Simulation summary

Within DFT (PBEsol), a (110)-oriented slab of lanthanum monoselenide (thickness: approx. 8 Å) is found to have a work function of 2.56 eV.
Within PBE+D3(BJ), Bi2PbSb2Te7 (P3m1) is found to have a lattice parameter a of 4.367 angstrom and a c of 23.54 angstrom.
Within DFT (PBEsol), V_S (q = 0) in CsLuS2 (P63/mmc) (32-atom supercell) (remark: doubtful) is found to have a net spin magnetization integrated over the cell of 0.667 μ_B and a largest atomic spin magnetic moment of 0.064 μ_B.
Tl3Cl2I (P-6m2) was studied in MACE-MPA-0 (machine-learned potential), where its bulk elastic modulus equals 18 GPa.
LiRuIn2 (Fm-3m) was studied in DFT (PBEsol), where its lattice parameter a equals 6.426 angstrom. Experimentally, it has a = 6.439 Å (diffraction).
InMo7 (Im-3m) was studied in DFT (PBE), where its V/N equals 16.3 Å³ per atom.
ordered Al0.75Ga0.25N (P3m1) was studied in DFT (PBEsol), where its E_f equals -1.29 eV/atom.
A (100)-oriented slab of ordered PtGe0.5Si0.5 (film thickness ca. 8 Å, Miller indices {110} referred to the underlying tetragonal lattice) was studied in r2SCAN meta-GGA, where its DOS within ~0.2 eV of EF equals 0.248 states/eV per atom.
Within revPBE+D3, V_Zn (q = 0) (site 2 of 3) in MgSe6Zn5 (Pmm2) (24 atoms per supercell, pure elements as reference) (remark: doubtful: it includes the strain energy of another functional's geometry) is found to have a formation enthalpy of 3.43 eV.
Within PW91, Al_i (q = 0) in Al3B2GaN6 (Cm) (36 atoms per supercell, pure elements as reference) (remark: doubtful: it includes the strain energy of another functional's geometry) is found to have a formation enthalpy of 1.94 eV.
The (11-20) face of Al6NiPt3 (P3m1) (8.3 Å thick film) was studied in r2SCAN meta-GGA (remark: doubtful: it includes the strain energy of another functional's geometry), where its specific surface energy equals 1.63 J/m^2.
Al2InO6Sc (Cm) was studied in DFT (PBEsol) (remark: doubtful: the cell and its end members may not have kept one structure), where its mixing energy relative to InAlO3 and ScAlO3 in the Cm structure equals 27.60 meV atom⁻¹.